B20 FeSi
functional: WC
shear modulus (Hill average): 135.8 GPa
Young's modulus (Hill average): 338.9 GPa
elastic constant C11: 396.0 GPa
elastic constant C12: 137.9 GPa
elastic constant C44: 140.5 GPa
Poisson's ratio (Hill average): 0.248
experiment: shear modulus = 116.5 GPa (ultrasonic interferometry with synchrotron X-rays), Young's modulus = 310 GPa, C11 = 316.7 GPa (single crystal, 300 K), C12 = 105.8 GPa (single crystal, 6.5 K, ultrasonic pulse-echo), C44 = 125.2 GPa (single crystal, 300 K)

F4Ge, 2D sheet
functional: PBE
remark: without LO-TO splitting
top optical phonon: 827 cm⁻¹

F6PdRb2 (space group Fm-3m, #225)
functional: PBEsol
volume: 17.4 Å³ per atom
experiment: volume = 17.48 Å³/atom (diffraction)

BaPbZr2O6 (space group Pmm2)
functional: SevenNet-0 (machine-learned potential)
volume: 15.3 Å³ per atom